1. rhombohedral Be₂KBO₃F₂ (space group R32, No. 155), -1.5% biaxial strain in the (10-10) plane: HSE06 calculated smallest direct gap 8.232 eV [experimental value: unstrained Be2KBO3F2 (R32): optical gap 9.7 eV (7 K, lowest)]
2. Rb2Li4PSb (space group Pmm2): HISS+SOC calculated smallest direct gap 1.394 eV, hole mass (harmonic mean over directions) 0.410 m_e, shear modulus (Hill average) 12.24 GPa, Young's modulus (Hill average) 30.44 GPa, Poisson's ratio (Hill average) 0.244, longitudinal speed of sound in a polycrystal 3.610 km/s
3. SrCaMgAsBi (space group Cmc21), on the lattice of SrCaMgAsSb: DD-RSH-CAM calculated smallest direct gap 1.348 eV
4. Cd3MgS2Se2 (space group P3m1): HSE06 calculated smallest direct gap 2.061 eV
5. orthorhombic hafnia (HfO₂) (space group Pca2₁, No. 29), +2.4% shear strain between [100] and [010]: GGA-PBEsol calculated smallest direct gap 4.551 eV [experimental value: unstrained HfO2 (monoclinic, P21/c): smallest direct gap 5.61 eV (powder, 300 K, diffuse reflectance)]
6. PbFCl-type LaSeF (space group P4/nmm): SCAN0 calculated smallest direct gap 2.968 eV [experimental value: band gap 2.3 eV (powder, diffuse reflectance)]
7. trigonal AgScSe₂ (space group P3m1, No. 156): HSE06 calculated smallest direct gap 2.478 eV
8. Na2Ca2PAs (space group P4mm): MS2 calculated smallest direct gap 1.700 eV
9. GaBNP (space group Pmc21): HSEsol calculated smallest direct gap 1.433 eV
10. rhombohedral Ti₃Si₄C₇ (space group R3m, No. 160), +2% biaxial strain in the (10-10) plane: r²SCAN calculated smallest direct gap 1.419 eV
11. orthorhombic lead(IV) sulfide (PbS₂) (space group Pnnm, No. 58): HSE06 calculated smallest direct gap 1.656 eV
12. rhombohedral AlIn₃ScN₅ (space group R3m, No. 160), +3% uniaxial strain along [1-100]: DD-RSH-CAM calculated smallest direct gap 1.524 eV
13. tetragonal ZnTl₂GeS₄ (space group I-42m, No. 121), on the lattice of Tl2CdGeS4: GW (G0W0 from HSE06) calculated smallest direct gap 2.037 eV
14. Cl3F (space group Cmc21), at 6 GPa: r2SCAN+D3(BJ) calculated smallest direct gap 2.491 eV
15. monoclinic RbK₃Ge₂As₄ (space group Cm, No. 8), -1% uniaxial strain along [100]: HSE06 calculated smallest direct gap 1.801 eV
16. orthorhombic Mg₃SSe₂ (space group Immm, No. 71), at 5 GPa: DD-RSH-CAM calculated smallest direct gap 3.334 eV
17. SiO2 (space group C2221): B1WC calculated smallest direct gap 7.434 eV [experimental value: SiO2 (P42/mnm): optical gap 8.75 eV (single crystal, 290 K, optical absorption threshold)]
18. orthorhombic magnesium germanium nitride (space group Pna2₁, No. 33): mBJ calculated smallest direct gap 4.100 eV [experimental value: MgGeN2 (Pna21): band gap 4.28 eV (film, optical transmittance)]
19. GeSi3 (space group P-4m2), -1.5% biaxial strain in the (001) plane: LDA calculated smallest direct gap 0.686 eV
20. rhombohedral ZnMg₄S₅ (space group R3m, No. 160), on the lattice of Mg4ZnSe5: HSE06 calculated smallest direct gap 3.209 eV
21. trigonal SnHf₂SSe₅ (space group P3m1, No. 156), +0.8% uniaxial strain along [11-20]: HSE06+D3(BJ) calculated smallest direct gap 1.686 eV, energy relative to the unstrained cell 0.574 meV/atom, uniaxial stress, positive in tension 0.967 GPa
22. SrS2 (space group I4/mcm): r²SCAN calculated smallest direct gap 2.439 eV
23. pyrochlore Lu2Ti2O7 (space group Fd-3m), -1% uniaxial strain along [001]: DD-RSH-CAM calculated smallest direct gap 5.450 eV
24. orthorhombic strontium peroxide (SrO₂) (space group Cmcm, No. 63), +2.25% uniaxial strain along [001]: LDA calculated smallest direct gap 2.736 eV